First-principles data

Formula	Space group	Case	Functional	Remark	Result	lab value
vanadium tungsten silicide VWSi<sub>4</sub>	C2/m, monoclinic	+3% [010] uniaxial strain	SevenNet-0 (machine-learned potential)	-	volume 13.4 Å³ per atom	-
Cs2InTiH6	Fm-3m	-	PBEsol	-	density 4.205 g/cm³; mean distance to the nearest neighbour 2.211 Å; lattice constant a 8.821 Å; mean distance from the Ti site to its 6 nearest neighbours 1.906 Å	-
indium(II) sulfide (InS)	-	atomically thin sheet, +1.5% uniaxial strain along the shortest lattice vector	PBEsol	without LO-TO splitting	highest zone-center phonon frequency 287 cm⁻¹	-
Hf5Zr2C7	C2/m	-	PBEsol	-	theoretical band gap 0.00 eV	-
Sn2OH2	C2/m	+0.75% biaxial strain in the (010) plane	rev-vdW-DF2	-	mean electron effective mass 0.70 electron masses	-
copper gallium silicide CuGaSi	P4/nmm, tetragonal	-4.5% biaxial strain parallel to (001)	PBE	-	strain normal to the (001) plane 7.375 %	-
manganese titanium oxide MnTi<sub>2</sub>O<sub>4</sub>	I-4m2, tetragonal	in the MnCr<sub>2</sub>O<sub>4</sub> lattice	LDA	-	mean distance to the nearest neighbour 1.922 Å; mean distance from the Ti site to its 6 nearest neighbours 1.992 Å	-
intermetallic AgCu<sub>5</sub>Al<sub>2</sub>	R-3m, rhombohedral	-	PBE+SOC	-	density of states within about 0.2 eV of the Fermi level 0.270 states/eV per atom	-
cobalt nickel fluoride CoNiF<sub>4</sub>	Cmmm, orthorhombic	-	PBEsol+U	-	largest spin moment on one atom 2.800 μB	-
barium zirconium titanium oxide Ba<sub>2</sub>ZrTiO<sub>6</sub>	P4/mmm, tetragonal	-3% biaxial strain parallel to (110)	PBE	-	volume 13.5 Å³ per atom	-
Na4TeO5	P-1	+1.2% biaxial strain in the (001) plane	MACE-MPA-0 (machine-learned potential)	-	volume 13.2 Å³ per atom	unstrained Na4TeO5 (P-1): volume = 11.88 Å³/atom (diffraction)
Ga<sub>2</sub>PAs	P-4m2, tetragonal	-	PBEsol	-	mean electron effective mass 0.07 electron masses	-
intermetallic CoPd	Pm-3m, cubic	-	PBE	-	formation energy 0.19 eV per atom	-
NbWS<sub>3</sub>Se	P3m1, trigonal	-1% [11-20] uniaxial strain	PBE+D3(BJ)	-	mean transverse strain 0.171 %	-
AsSbSe<sub>3</sub>	R3m, rhombohedral	-	LDA	-	elastic constant C44 37.14 GPa; Poisson's ratio (Hill average) 0.231	-
Pb3ZrTi2O9	P4/mmm	-	PBEsol	-	lattice constant a 4.013 Å; lattice constant c 11.91 Å; density 8.246 g/cm³; mean distance to the nearest neighbour 2.125 Å	-
Li2AuAgSn2	P-6m2	-1% biaxial strain in the (0001) plane	RPBE+D3	-	volume 19.5 Å³ per atom	-
intermetallic FeCo<sub>2</sub>Ni	P-6m2, hexagonal	-	EAM (force field)	without LO-TO splitting	highest zone-center phonon frequency 308 cm⁻¹	-
GeSiC2	P63mc	-	GLLB-SC	-	mean electron effective mass 0.37 electron masses	-
intermetallic Cu<sub>2</sub>NiSn	Amm2, orthorhombic	+2.4% axial strain along [010] at fixed cross-section	PBEsol	-	density of states within about 0.2 eV of the Fermi level 0.460 states/eV per atom; energy relative to the unstrained cell 4.135 meV/atom; uniaxial stress, positive in tension 4.178 GPa	-
cesium sodium cobalt fluoride Cs<sub>2</sub>NaCoF<sub>6</sub>	Fm-3m, cubic	-1.5% axial strain along [111] at fixed cross-section	PBE	doubtful: the average over energy may be far from the value at the Fermi level itself, and can even change the other way	density of states within about 0.2 eV of the Fermi level 0.756 states/eV per atom	-
intermetallic IrRhCu<sub>6</sub>	P-6m2, hexagonal	under an applied pressure of 12 GPa	PBEsol	-	density of states within about 0.2 eV of the Fermi level 0.858 states/eV per atom	-
Pt<sub>5</sub>PdGe<sub>2</sub>Si	Amm2, orthorhombic	+1.6% biaxial strain parallel to (001)	PBEsol	-	volume 15.0 Å³ per atom	-
InGaAl2N4	P-6m2	-	PBEsol	-	volume 11.6 Å³ per atom	-